formula & symmetry & case & experiment & theory & remark & result \\
\hline
Mg3Zn2CdO6 & P31m & - & - & PBEsol & doubtful & hole conductivity effective mass (directional harmonic mean) 0.696 mₑ \\
LaLuAl2O6 & I-42m & -2.4% biaxial strain in the (100) plane & - & PET-OMat-S (machine-learned potential) & - & strain energy per atom 16.69 meV atom⁻¹; average in-plane stress (σ$_{xx}$ + σ$_{yy}$)/2 (tensile > 0) -10.94 GPa \\
Au$_2$NiFeF$_7$ & Imma & - & - & PBE+U & - & lattice parameter a 7.657 angstrom; length of lattice vector b 10.92 angstrom; c-axis lattice parameter 7.380 angstrom \\
CdZnSn2O6 & R3 & - & - & vdW-DF-C09 & doubtful: it includes the strain energy of another functional's geometry & formation enthalpy -1.60 eV atom⁻¹ \\
WReS4 & P-6m2 & - & - & rev-vdW-DF2 & - & DOS within ~0.2 eV of E$_F$ 0.636 states/eV per atom \\
4H-silicon carbide & - & biaxially strained by +1.5% in the (0001) plane & unstrained SiC (24-layer polytype, R3m): volume 10.37 Å³/atom (diffraction) & PET-OMat-S (machine-learned potential) & - & volume per atom 10.8 Å^3/atom \\
A15 Nb3Si & Pm-3n & - & Nb3Si (Pm-3m): volume 18.79 Å³/atom (diffraction) & PBE & - & volume per atom 16.7 Å^3/atom \\
Ti$_2$PbC MAX phase & - & biaxially strained by +1.5% in the (0001) plane & - & PBEsol & - & volume per atom 15.5 Å^3/atom \\
Co$_6$HfZr$_2$Si$_6$ & C2/m & biaxially strained by +0.8% in the (001) plane & - & PBEsol & - & DOS within ~0.4 eV of E$_F$ 0.586 states/eV per atom; strain energy per atom 2.074 meV atom⁻¹; average in-plane stress (σ$_{xx}$ + σ$_{yy}$)/2 (tensile > 0) 3.074 GPa \\
Mo4Se3Te5 & Pm & -1% biaxial strain in the (001) plane & - & HSE06@PBE & - & calculated bandgap 1.15 eV \\
Na$_2$FeO$_3$ & Cmc2$_1$ & biaxially strained by +1% in the (001) plane & - & LDA+U & - & maximum local spin moment 3.212 μ_B; strain energy per atom 0.930 meV atom⁻¹; average in-plane stress (σ$_{xx}$ + σ$_{yy}$)/2 (tensile > 0) 1.132 GPa \\
As (arsenic) & - & atomically thin sheet & - & PBE+D3 & - & E$_{vac}$ − E$_{CBM}$ 3.61 eV \\
HfTiS4 & P2/m & - & - & rev-vdW-DF2 & - & volume per atom 20.1 Å^3/atom \\
Pd$_2$Ni$_2$GeSi$_3$ & Pm & - & - & PBEsol & - & formation enthalpy -0.54 eV atom⁻¹ \\
Sr2BiTaO6 & Amm2 & at 1.5 GPa & - & PET-MAD-S 1.6 (machine-learned potential) & - & volume per atom 16.0 Å^3/atom \\
Hf3Si3N8 & C2 & - & - & PBE & - & calculated smallest valence-to-conduction band gap at the same k-point 1.930 eV \\
HfS$_2$ (hafnium disulfide) & P2$_1$/c & - & HfS2 (phase not stated): band gap 1.96 eV (single crystal, 298 K, indirect, E perpendicular to c, optical transmission) & PBE & - & calculated bandgap 0.93 eV \\
BaSnZr$_2$O$_6$ & Pmm2 & biaxially strained by +0.5% in the (001) plane & - & PET-MAD-S 1.6 (machine-learned potential) & - & strain energy per atom 0.543 meV atom⁻¹; average in-plane stress (σ$_{xx}$ + σ$_{yy}$)/2 (tensile > 0) 1.216 GPa \\
ZrTa$_3$Si$_2$ & Pmc2$_1$ & - & - & PBEsol & - & formation enthalpy -0.64 eV atom⁻¹ \\
ZnCdSc4O8 & F-43m & - & - & MACE-MPA-0 (machine-learned potential) & - & Hill shear modulus 58.04 GPa; modulus of elasticity (Hill average) 153.5 GPa; elastic stiffness coefficient c$_{11}$ 195.0 GPa; elastic stiffness coefficient c$_{12}$ 118.4 GPa; elastic stiffness coefficient c$_{44}$ 76.71 GPa; Poisson's ratio (Voigt–Reuss–Hill average) 0.322 \\
ordered AlAs$_{0.5}$Sb$_{0.5}$ & Pmm2 & - & - & PBEsol & without LO-TO splitting & highest Γ-point phonon frequency 293 cm-1 \\
AuInSn & F$\bar{4}$3m & with the lattice vectors of PtInSn & - & r²SCAN & - & DOS within ~0.2 eV of E$_F$ 0.265 states/eV per atom; average Fermi velocity 12.12 10⁵ m/s \\
SrPbBr4 & P4/nmm & - & - & rev-vdW-DF2 & - & calculated bandgap 2.41 eV \\
FeCoSi$_4$ & Fd$\bar{3}$m & - & - & PBE & - & ρ 4.861 g cm⁻³; average nearest-neighbor distance 2.327 angstrom; lattice parameter a 10.75 angstrom \\
Si6GeC5 & P31m & +2% biaxial strain in the (0001) plane, other dimensions held & - & PET-OMat-S (machine-learned potential) & - & strain energy per atom 13.40 meV atom⁻¹; average in-plane stress (σ$_{xx}$ + σ$_{yy}$)/2 (tensile > 0) 8.616 GPa \\
TaVO$_5$ & P2$_1$/m & applied [100]–[010] shear of +2.4% & - & PBE+D3(BJ) & doubtful: the cell may not be fully relaxed & hole conductivity effective mass (directional harmonic mean) 2.618 mₑ; strain energy per atom 1.388 meV atom⁻¹; τ$_{shear}$ 1.531 GPa \\
Ta$_2$ZrC$_3$ & I4/mmm & - & - & LDA & - & DOS within ~0.2 eV of E$_F$ 0.299 states/eV per atom \\
InGa5P3As3 & Cm & -2.25% biaxial strain in the (001) plane, other dimensions held & - & LDA & - & conduction-band effective mass 0.12 mₑ \\
ordered GeS$_{0.25}$Se$_{0.25}$Te$_{0.5}$ & Pm, monoclinic & - & - & r2SCAN+rVV10 & - & formation enthalpy -0.11 eV atom⁻¹ \\
SnSSe & Cm & -1% axial strain in the [010] direction & - & PBE+D3(BJ) & - & conduction-band effective mass 0.34 mₑ \\
SnSeTe & - & atomically thin sheet & - & PBEsol & - & DOS within ~0.2 eV of E$_F$ 0.625 states/eV per atom \\
VSe$_2$ (vanadium diselenide) & - & atomically thin sheet & - & PET-OMAD-S (machine-learned potential) & - & lowest Γ-point phonon frequency excluding acoustic modes (imaginary reported as negative) 139.9 cm-1 \\